Relaxed structures from a DFT study of As on O's site in Nb2O5 (C2/c)

They can include metastable forms and reference structures, such as a clean host or a free molecule. Learned potentials proposed many of the starting structures, and made any amorphous part.

A periodic cell (AsNb20O49, charge +7), relaxed in HSE06 with forces of up to 0.22 eV/Å left:
70
Lattice="6.3972 -7.3394 0.0298 -7.8231 -2.4465 5.3619 -4.9713 -7.3394 -5.4214" pbc="T T T"
Nb -0.674 -13.561 -4.158
Nb -3.37 -6.291 -4.189
O 1.154 -13.998 -4.072
Nb -3.439 -11.061 -4.087
O -1.668 -15.02 -3.468
O -1.645 -10.188 -3.426
O -4.165 -9.482 -2.859
O -6.967 -10.048 -2.638
O -0.789 -7.606 -2.641
O -0.567 -12.678 -2.386
O -3.142 -11.836 -2.052
O -3.273 -6.93 -2.122
O 3.141 -9.538 -2.042
Nb -1.463 -10.73 -1.518
O 0.406 -10.342 -1.477
Nb -7.913 -8.784 -1.547
O 0.326 -5.434 -1.455
O -5.958 -12.697 -1.357
Nb -4.242 -8.488 -1.408
O -6.079 -7.648 -1.413
Nb -1.481 -6.114 -1.386
Nb -4.214 -13.295 -1.324
Nb 2.066 -6.099 -1.307
Nb 2.185 -10.76 -0.99
O -2.029 -14.247 -0.806
O -8.813 -11.901 -0.788
As -6.711 -6.053 -0.792
O -2.427 -9.368 -0.705
O -2.554 -4.567 -0.679
O 4.014 -6.985 -0.638
O -5.118 -5.331 -0.428
O -4.68 -14.881 -0.162
O -4.933 -9.965 -0.177
O 1.436 -7.577 -0.159
O 1.495 -2.773 -0.188
O -1.269 -12.007 -0.073
O -7.809 -14.356 0.143
O -7.828 -9.525 0.074
O -1.457 -7.049 0.112
O -1.474 -2.22 0.074
O -10.314 -10.197 0.533
O -3.798 -12.501 0.631
O -3.928 -7.644 0.635
O 2.516 -5.233 0.684
O -4.035 -2.749 0.668
O -6.703 -6.649 0.967
Nb -8.419 -11.027 1.238
Nb -1.955 -3.699 1.235
O -6.674 -11.684 1.282
Nb -4.928 -10.921 1.335
O -0.27 -4.409 1.332
O -0.365 -9.2 1.351
Nb -2.138 -8.552 1.362
Nb 1.338 -8.398 1.435
Nb -8.662 -6.111 1.367
Nb -4.736 -6.183 1.529
O -3.15 -5.18 1.904
O -3.13 -10.114 2.031
O -9.702 -7.589 2.02
O -5.677 -4.585 2.415
O -5.622 -9.514 2.552
O 0.789 -6.984 2.58
O -2.177 -7.538 2.83
O -8.479 -5.146 2.804
O -4.707 -6.966 3.285
O -4.651 -2.1 3.324
Nb -2.813 -10.916 3.997
Nb -5.69 -3.765 3.976
O -1.048 -10.328 4.084
Nb -2.769 -6.069 4.082

A periodic cell (AsNb20O49, charge +6, net moment 1 μB), relaxed in HSE06 with forces of up to 0.20 eV/Å left:
70
Lattice="6.3972 -7.3394 0.0298 -7.8231 -2.4465 5.3619 -4.9713 -7.3394 -5.4214" pbc="T T T"
Nb -0.674 -13.558 -4.186
Nb -3.374 -6.288 -4.183
O 1.151 -14 -4.066
Nb -3.445 -11.059 -4.082
O -1.668 -15.015 -3.471
O -1.645 -10.176 -3.426
O -4.166 -9.474 -2.851
O -6.957 -10.028 -2.628
O -0.782 -7.591 -2.649
O -0.579 -12.67 -2.405
O -3.149 -11.827 -2.05
O -3.275 -6.924 -2.118
O 3.131 -9.548 -2.04
Nb -7.916 -8.788 -1.561
Nb -1.464 -10.722 -1.522
O 0.41 -10.344 -1.475
O 0.336 -5.41 -1.464
O -5.973 -12.712 -1.365
Nb -4.239 -8.479 -1.4
O -6.084 -7.656 -1.417
Nb -1.462 -6.109 -1.388
Nb -4.242 -13.29 -1.331
Nb 2.101 -6.033 -1.342
Nb 2.187 -10.767 -0.972
O -2.056 -14.243 -0.832
O -8.819 -11.883 -0.763
As -6.746 -6.055 -0.818
O -2.423 -9.362 -0.721
O -2.556 -4.579 -0.665
O 4.019 -6.993 -0.639
O -5.137 -5.333 -0.45
O -4.692 -14.882 -0.159
O -4.933 -9.97 -0.18
O 1.457 -7.541 -0.16
O 1.494 -2.765 -0.174
O -1.291 -11.997 -0.076
O -7.805 -14.351 0.15
O -7.831 -9.518 0.071
O -1.44 -7.049 0.101
O -1.483 -2.238 0.075
O -10.319 -10.189 0.543
O -3.812 -12.502 0.623
O -3.894 -7.679 0.64
O 2.519 -5.226 0.692
O -4.041 -2.754 0.68
O -6.751 -6.661 0.947
Nb -8.409 -11.023 1.23
O -6.67 -11.679 1.291
Nb -4.92 -10.907 1.342
O -0.353 -9.203 1.321
O -0.258 -4.424 1.344
Nb -1.974 -3.764 1.287
Nb -2.134 -8.56 1.37
Nb 1.339 -8.377 1.409
Nb -4.786 -6.192 1.443
Nb -8.674 -6.108 1.356
O -3.124 -10.126 2.028
O -9.708 -7.586 2.02
O -3.078 -5.16 1.977
O -5.669 -4.622 2.442
O -5.612 -9.497 2.537
O 0.781 -6.981 2.573
O -2.127 -7.558 2.834
O -8.489 -5.157 2.8
O -4.66 -2.101 3.32
O -4.61 -6.987 3.395
Nb -2.816 -10.951 4.022
Nb -5.684 -3.756 3.974
O -1.047 -10.345 4.086
Nb -2.829 -6.083 4.06

A periodic cell (AsNb20O49, charge +7), relaxed in DD-RSH-CAM with forces of up to 0.19 eV/Å left:
70
Lattice="6.3972 -7.3394 0.0298 -7.8231 -2.4465 5.3619 -4.9713 -7.3394 -5.4214" pbc="T T T"
Nb -0.665 -13.558 -4.161
Nb -3.361 -6.282 -4.191
O 1.166 -13.955 -4.076
Nb -3.426 -11.059 -4.074
O -1.659 -15.008 -3.469
O -1.646 -10.183 -3.405
O -4.158 -9.488 -2.824
O -6.99 -10.039 -2.668
O -0.798 -7.587 -2.672
O -0.556 -12.701 -2.384
O -3.139 -11.845 -2.055
O -3.271 -6.939 -2.13
O 3.129 -9.553 -2.042
Nb -7.913 -8.787 -1.559
Nb -1.465 -10.74 -1.508
O 0.398 -10.365 -1.469
O -5.963 -12.727 -1.36
Nb -4.23 -8.487 -1.394
O -6.071 -7.66 -1.398
Nb -1.489 -6.114 -1.4
O 0.329 -5.468 -1.445
Nb -4.223 -13.296 -1.32
Nb 2.067 -6.1 -1.297
Nb 2.177 -10.757 -0.984
O -2.007 -14.264 -0.808
O -8.815 -11.913 -0.783
As -6.711 -6.071 -0.799
O -2.422 -9.383 -0.695
O -2.564 -4.573 -0.678
O 4.026 -7.002 -0.624
O -5.134 -5.337 -0.417
O -4.657 -14.873 -0.153
O 1.519 -2.758 -0.153
O -1.274 -12.034 -0.095
O -4.919 -9.95 -0.147
O 1.453 -7.557 -0.132
O -7.838 -9.55 0.042
O -7.826 -14.364 0.114
O -1.48 -7.058 0.079
O -1.491 -2.24 0.055
O -10.312 -10.179 0.525
O -3.795 -12.491 0.619
O -3.924 -7.632 0.635
O 2.527 -5.224 0.685
O -4.05 -2.741 0.653
O -6.708 -6.621 0.959
Nb -8.421 -11.023 1.231
Nb -1.954 -3.7 1.223
O -6.673 -11.644 1.286
Nb -4.922 -10.909 1.347
O -0.265 -4.374 1.336
O -0.37 -9.15 1.359
Nb -2.148 -8.54 1.356
Nb 1.342 -8.393 1.443
Nb -8.666 -6.101 1.354
Nb -4.742 -6.177 1.523
O -3.167 -5.174 1.894
O -3.127 -10.104 2.043
O -9.699 -7.583 2.017
O -5.672 -4.603 2.449
O -5.607 -9.527 2.582
O 0.814 -6.987 2.601
O -2.193 -7.522 2.808
O -8.502 -5.144 2.781
O -4.712 -6.975 3.269
O -4.647 -2.106 3.313
Nb -2.819 -10.926 3.995
Nb -5.685 -3.766 3.989
Nb -2.779 -6.072 4.071
O -7.451 -3.033 4.056

A periodic cell (AsNb20O49, charge +6, net moment 1 μB), relaxed in DD-RSH-CAM with forces of up to 0.15 eV/Å left:
70
Lattice="6.3972 -7.3394 0.0298 -7.8231 -2.4465 5.3619 -4.9713 -7.3394 -5.4214" pbc="T T T"
Nb -0.666 -13.558 -4.186
Nb -3.363 -6.274 -4.185
O 1.169 -13.955 -4.068
Nb -3.431 -11.062 -4.064
O -1.661 -15.011 -3.47
O -1.645 -10.169 -3.406
O -4.154 -9.479 -2.821
O -6.964 -10.008 -2.657
O -0.795 -7.571 -2.675
O -0.572 -12.691 -2.401
O -3.151 -11.832 -2.056
O -3.273 -6.931 -2.125
O 3.122 -9.567 -2.042
Nb -7.919 -8.792 -1.575
Nb -1.465 -10.733 -1.518
O 0.402 -10.365 -1.466
O 0.342 -5.44 -1.457
O -5.984 -12.748 -1.373
Nb -4.228 -8.475 -1.393
O -6.076 -7.66 -1.4
Nb -1.468 -6.108 -1.398
Nb -4.259 -13.289 -1.33
Nb 2.107 -6.036 -1.328
Nb 2.179 -10.772 -0.975
O -2.025 -14.262 -0.838
As -6.75 -6.072 -0.825
O -8.82 -11.893 -0.748
O -2.418 -9.378 -0.712
O -2.568 -4.586 -0.657
O 4.036 -7.009 -0.617
O -5.161 -5.334 -0.453
O -4.663 -14.872 -0.154
O -4.921 -9.951 -0.151
O -1.304 -12.026 -0.107
O 1.474 -7.528 -0.137
O 1.515 -2.755 -0.139
O -7.841 -9.538 0.042
O -1.503 -2.259 0.05
O -7.822 -14.357 0.132
O -1.454 -7.056 0.071
O -10.321 -10.172 0.533
O -3.81 -12.488 0.604
O -3.892 -7.657 0.637
O 2.529 -5.224 0.696
O -4.057 -2.748 0.659
O -6.764 -6.628 0.933
Nb -8.413 -11.016 1.226
O -6.672 -11.636 1.296
O -0.359 -9.158 1.319
Nb -8.68 -6.098 1.34
Nb -1.976 -3.771 1.287
Nb -4.914 -10.893 1.35
Nb -2.148 -8.547 1.362
Nb 1.342 -8.372 1.418
Nb -4.794 -6.178 1.434
O -0.253 -4.39 1.353
O -3.124 -10.115 2.035
O -9.71 -7.575 2.02
O -3.074 -5.146 1.985
O -5.654 -4.648 2.476
O -5.593 -9.504 2.565
O 0.804 -6.988 2.592
O -2.145 -7.549 2.812
O -8.504 -5.149 2.772
O -4.652 -2.116 3.312
O -4.612 -6.999 3.395
Nb -2.821 -10.966 4.02
Nb -5.679 -3.767 3.993
Nb -2.854 -6.095 4.051
O -7.446 -3.054 4.057

A periodic cell (AsNb20O49, charge +7), relaxed in HSE06 with forces of up to 0.21 eV/Å left:
70
Lattice="6.3972 -7.3394 0.0298 -7.8231 -2.4465 5.3619 -4.9713 -7.3394 -5.4214" pbc="T T T"
Nb -0.678 -13.563 -4.162
Nb -3.375 -6.303 -4.18
Nb -3.452 -11.062 -4.101
O -5.249 -6.705 -4.085
O -1.685 -15.041 -3.459
O -1.647 -10.198 -3.447
O -4.167 -9.481 -2.908
O -6.934 -10.056 -2.589
O -0.783 -7.627 -2.593
O -0.568 -12.65 -2.382
O -3.133 -11.823 -2.055
O 3.163 -9.53 -2.051
O -3.279 -6.911 -2.112
Nb -1.459 -10.716 -1.52
O 0.418 -10.314 -1.489
Nb -7.916 -8.785 -1.533
O 0.321 -5.383 -1.479
O -5.958 -12.649 -1.356
Nb -4.26 -8.495 -1.414
O -6.093 -7.628 -1.426
Nb -1.473 -6.122 -1.373
Nb -4.212 -13.293 -1.323
Nb 2.062 -6.099 -1.315
Nb 2.195 -10.763 -0.989
O -2.038 -14.225 -0.805
O -8.818 -11.874 -0.792
As -6.717 -6.04 -0.798
O -2.439 -9.342 -0.707
O 3.998 -6.966 -0.652
O -2.546 -4.563 -0.671
O -5.112 -5.327 -0.452
O -4.692 -14.882 -0.177
O -4.953 -9.982 -0.224
O 1.418 -7.603 -0.207
O 1.463 -2.792 -0.244
O -1.26 -11.999 -0.052
O -7.817 -9.493 0.132
O -1.457 -2.201 0.108
O -7.791 -14.344 0.192
O -1.425 -7.04 0.168
O -10.314 -10.222 0.536
O -3.785 -12.507 0.631
O -3.93 -7.658 0.627
O 2.512 -5.252 0.675
O -4.017 -2.759 0.691
O -6.698 -6.668 0.958
Nb -8.414 -11.033 1.241
O -6.672 -11.752 1.279
Nb -4.934 -10.933 1.324
O -0.366 -9.268 1.335
O -0.27 -4.463 1.334
Nb -1.954 -3.7 1.252
Nb -2.131 -8.558 1.365
Nb 1.327 -8.408 1.428
Nb -8.644 -6.119 1.383
Nb -4.741 -6.182 1.53
O -3.139 -5.188 1.923
O -3.134 -10.133 2.024
O -9.708 -7.593 2.028
O -5.693 -4.568 2.351
O -5.642 -9.5 2.502
O 0.759 -6.974 2.548
O -8.439 -5.14 2.839
O -2.166 -7.552 2.871
O -4.698 -6.952 3.305
O -4.667 -2.089 3.33
Nb -2.805 -10.911 3.993
Nb -5.702 -3.769 3.958
O -1.043 -10.262 4.093
Nb -2.761 -6.064 4.093

A periodic cell (AsNb20O49, charge +6, atomic moments summing to 0.9 μB), relaxed in HSE06 with forces of up to 0.18 eV/Å left:
70
Lattice="6.3972 -7.3394 0.0298 -7.8231 -2.4465 5.3619 -4.9713 -7.3394 -5.4214" pbc="T T T"
Nb -0.68 -13.556 -4.181
Nb -3.384 -6.303 -4.174
Nb -3.459 -11.054 -4.098
O -5.254 -6.711 -4.084
O -1.683 -15.036 -3.464
O -1.647 -10.187 -3.45
O -4.167 -9.472 -2.899
O -6.929 -10.042 -2.576
O -0.781 -7.617 -2.6
O -0.585 -12.647 -2.398
O -3.142 -11.815 -2.053
O -3.279 -6.905 -2.109
O 3.152 -9.537 -2.046
Nb -1.461 -10.717 -1.527
O 0.419 -10.315 -1.488
Nb -7.916 -8.781 -1.547
O 0.329 -5.362 -1.489
O -5.966 -12.659 -1.359
Nb -4.258 -8.489 -1.402
O -6.097 -7.635 -1.431
Nb -1.455 -6.12 -1.373
Nb 2.097 -6.031 -1.35
Nb -4.23 -13.293 -1.327
Nb 2.193 -10.774 -0.976
O -2.07 -14.222 -0.83
O -8.82 -11.857 -0.771
As -6.75 -6.043 -0.821
O -2.432 -9.34 -0.722
O 4.004 -6.971 -0.652
O -2.55 -4.575 -0.657
O -5.133 -5.33 -0.475
O -4.707 -14.882 -0.171
O -4.954 -9.989 -0.227
O 1.444 -7.559 -0.206
O 1.466 -2.782 -0.234
O -1.279 -11.989 -0.053
O -7.822 -9.484 0.128
O -1.467 -2.218 0.113
O -7.787 -14.34 0.196
O -1.411 -7.043 0.16
O -10.318 -10.215 0.545
O -3.801 -12.508 0.628
O -3.897 -7.699 0.629
O 2.512 -5.242 0.682
O -4.022 -2.766 0.701
O -6.748 -6.688 0.932
Nb -8.406 -11.029 1.232
O -6.669 -11.746 1.288
Nb -4.929 -10.923 1.333
O -0.351 -9.268 1.311
O -0.259 -4.476 1.341
Nb -1.97 -3.757 1.299
Nb -2.125 -8.567 1.376
Nb 1.335 -8.383 1.402
Nb -8.657 -6.121 1.372
Nb -4.779 -6.193 1.451
O -3.128 -10.144 2.024
O -9.714 -7.594 2.03
O -3.078 -5.171 1.995
O -5.694 -4.596 2.37
O -5.632 -9.487 2.49
O 0.751 -6.972 2.541
O -8.455 -5.151 2.837
O -2.115 -7.568 2.875
O -4.673 -2.087 3.323
O -4.605 -6.966 3.401
Nb -2.809 -10.94 4.02
Nb -5.694 -3.757 3.951
O -1.043 -10.279 4.094
Nb -2.804 -6.074 4.074

A periodic cell (AsNb20O49, charge +7), relaxed in DD-RSH-CAM with forces of up to 0.18 eV/Å left:
70
Lattice="6.3972 -7.3394 0.0298 -7.8231 -2.4465 5.3619 -4.9713 -7.3394 -5.4214" pbc="T T T"
Nb -0.679 -13.555 -4.157
Nb -3.37 -6.301 -4.179
O 1.151 -14.011 -4.057
Nb -3.447 -11.05 -4.097
O -1.681 -15.032 -3.454
O -1.655 -10.191 -3.438
O -4.166 -9.479 -2.89
O -6.957 -10.045 -2.617
O -0.795 -7.625 -2.605
O -0.569 -12.679 -2.366
O -3.135 -11.831 -2.065
O 3.145 -9.536 -2.054
O -3.276 -6.914 -2.12
Nb -1.469 -10.731 -1.519
O 0.405 -10.347 -1.49
Nb -7.915 -8.782 -1.541
O 0.321 -5.406 -1.473
Nb -4.255 -8.493 -1.407
O -6.091 -7.629 -1.418
Nb -1.474 -6.128 -1.381
Nb -4.208 -13.299 -1.317
O -5.955 -12.681 -1.349
Nb 2.065 -6.096 -1.309
Nb 2.185 -10.77 -0.992
O -2.016 -14.235 -0.797
O -8.817 -11.884 -0.792
As -6.715 -6.053 -0.795
O -2.436 -9.354 -0.702
O -2.556 -4.575 -0.674
O 4.004 -6.97 -0.636
O -5.128 -5.342 -0.443
O -4.668 -14.873 -0.159
O -4.937 -9.969 -0.207
O 1.44 -7.587 -0.191
O 1.475 -2.782 -0.234
O -1.257 -12.024 -0.072
O -7.826 -9.507 0.112
O -1.474 -2.216 0.092
O -7.804 -14.345 0.187
O -1.438 -7.043 0.154
O -10.313 -10.215 0.531
O -3.783 -12.496 0.631
O -3.924 -7.651 0.622
O 2.518 -5.235 0.672
O -4.027 -2.76 0.679
O -6.697 -6.65 0.948
Nb -8.42 -11.028 1.235
Nb -1.954 -3.701 1.241
O -6.676 -11.716 1.269
Nb -4.934 -10.922 1.333
O -0.365 -9.223 1.336
O -0.264 -4.433 1.338
Nb -2.138 -8.549 1.36
Nb 1.339 -8.403 1.431
Nb -8.646 -6.113 1.371
Nb -4.74 -6.175 1.526
O -3.139 -5.185 1.926
O -3.134 -10.124 2.026
O -9.704 -7.589 2.024
O -5.681 -4.571 2.368
O -5.622 -9.502 2.518
O 0.786 -6.983 2.567
O -8.459 -5.128 2.82
O -2.185 -7.554 2.865
O -4.702 -6.959 3.292
O -4.661 -2.096 3.322
Nb -2.812 -10.914 3.992
Nb -5.696 -3.768 3.966
O -1.048 -10.3 4.107
Nb -2.764 -6.072 4.09

A periodic cell (AsNb20O49, charge +6, atomic moments summing to 0.9 μB), relaxed in DD-RSH-CAM with forces of up to 0.16 eV/Å left:
70
Lattice="6.3972 -7.3394 0.0298 -7.8231 -2.4465 5.3619 -4.9713 -7.3394 -5.4214" pbc="T T T"
Nb -0.677 -13.552 -4.181
Nb -3.376 -6.299 -4.171
Nb -3.452 -11.047 -4.091
O -5.245 -6.675 -4.083
O -1.683 -15.032 -3.458
O -1.653 -10.178 -3.441
O -4.162 -9.472 -2.883
O -6.945 -10.026 -2.609
O -0.79 -7.609 -2.613
O -0.59 -12.673 -2.388
O -3.141 -11.822 -2.062
O 3.136 -9.548 -2.055
O -3.276 -6.908 -2.118
Nb -7.919 -8.782 -1.556
Nb -1.468 -10.724 -1.528
O 0.41 -10.347 -1.492
O 0.332 -5.387 -1.481
O -5.967 -12.698 -1.352
Nb -4.256 -8.484 -1.396
O -6.099 -7.635 -1.426
Nb -1.455 -6.124 -1.381
Nb -4.232 -13.298 -1.324
Nb 2.105 -6.028 -1.34
Nb 2.185 -10.78 -0.978
O -2.049 -14.229 -0.828
O -8.819 -11.865 -0.765
As -6.75 -6.055 -0.819
O -2.427 -9.346 -0.721
O -2.562 -4.585 -0.662
O 4.011 -6.979 -0.635
O -5.153 -5.337 -0.475
O -4.676 -14.875 -0.154
O -4.936 -9.974 -0.211
O 1.462 -7.554 -0.194
O 1.477 -2.774 -0.219
O -1.278 -12.013 -0.079
O -7.829 -9.495 0.11
O -1.418 -7.043 0.145
O -1.489 -2.236 0.095
O -7.8 -14.339 0.199
O -10.317 -10.207 0.539
O -3.794 -12.495 0.623
O -3.892 -7.683 0.619
O 2.518 -5.233 0.683
O -4.035 -2.77 0.691
O -6.753 -6.664 0.917
Nb -8.41 -11.022 1.226
O -6.67 -11.707 1.278
Nb -4.923 -10.909 1.34
O -0.355 -9.225 1.31
O -0.255 -4.443 1.347
Nb -1.978 -3.768 1.293
Nb -2.137 -8.552 1.368
Nb 1.343 -8.385 1.403
Nb -4.784 -6.183 1.445
Nb -8.66 -6.112 1.364
O -3.126 -10.134 2.023
O -9.71 -7.586 2.027
O -3.073 -5.171 2.006
O -5.678 -4.61 2.396
O -5.608 -9.486 2.508
O 0.777 -6.984 2.56
O -8.467 -5.137 2.818
O -2.138 -7.571 2.87
O -4.668 -2.101 3.32
O -4.611 -6.967 3.403
Nb -2.814 -10.949 4.019
Nb -5.688 -3.763 3.965
O -1.045 -10.317 4.11
Nb -2.817 -6.085 4.071

A periodic cell (AsNb20O49, charge +5), relaxed in r2SCAN with forces of up to 0.30 eV/Å left:
70
Lattice="6.3972 -7.3394 0.0298 -7.8231 -2.4465 5.3619 -4.9713 -7.3394 -5.4214" pbc="T T T"
Nb -0.635 -13.498 -4.085
Nb -3.494 -10.986 -4.076
Nb -3.524 -6.065 -4.116
O -5.287 -6.889 -4.035
O -1.709 -15.027 -3.431
O -1.725 -10.115 -3.41
O -4.324 -9.498 -3.001
O 2.114 -11.92 -2.894
O -0.697 -12.501 -2.547
O -7.003 -9.948 -2.543
O -0.716 -7.602 -2.515
O -3.223 -11.86 -2.056
O 3.143 -9.317 -2.09
O -3.219 -6.941 -2.094
Nb -4.218 -13.406 -1.465
Nb -4.084 -8.51 -1.493
O -6.03 -12.638 -1.366
Nb -1.368 -11.01 -1.383
Nb 2.282 -10.848 -1.444
Nb -7.795 -8.472 -1.391
Nb -1.42 -6.067 -1.364
O 0.435 -10.381 -1.252
O 0.349 -5.357 -1.324
Nb 2.137 -6.028 -1.154
O -5.936 -7.791 -1.075
O -2.459 -14.283 -0.774
O -2.456 -9.429 -0.756
O -8.84 -11.838 -0.743
O 3.963 -6.944 -0.69
O -2.578 -4.563 -0.667
O -4.976 -14.925 -0.279
O 1.483 -7.803 -0.263
O 1.436 -2.711 -0.215
O -5.029 -9.878 -0.04
O -7.893 -14.395 0.051
O -1.588 -2.123 0.108
O -1.44 -11.914 0.193
O -1.401 -7.071 0.15
O -7.669 -9.355 0.256
O -3.972 -12.598 0.584
O -10.275 -10.082 0.623
O -3.866 -7.668 0.564
O 2.427 -5.274 0.661
O -4.137 -3.091 0.762
Nb -5.618 -8.145 1.119
As -4.745 -4.862 1.141
O -6.767 -11.839 1.277
Nb -5.004 -11.184 1.318
Nb -8.53 -11.019 1.308
Nb -2.078 -8.591 1.31
O -6.873 -6.782 1.276
Nb -8.616 -6.061 1.319
O -0.302 -4.462 1.326
Nb -1.951 -3.566 1.32
O -0.332 -9.347 1.379
Nb 1.429 -8.546 1.386
O -3.185 -10.095 2.012
O -9.589 -7.638 1.965
O -3.194 -5.081 2.024
O -5.85 -9.554 2.441
O 0.669 -7.042 2.402
O -5.747 -4.468 2.484
O -2.17 -7.541 2.812
O -8.572 -5.105 2.873
O -4.884 -7.262 2.998
O -4.584 -2.063 3.401
Nb -2.758 -10.823 3.958
Nb -2.782 -6.03 3.964
O -1.023 -10.143 4.14
Nb -5.616 -3.549 4.139
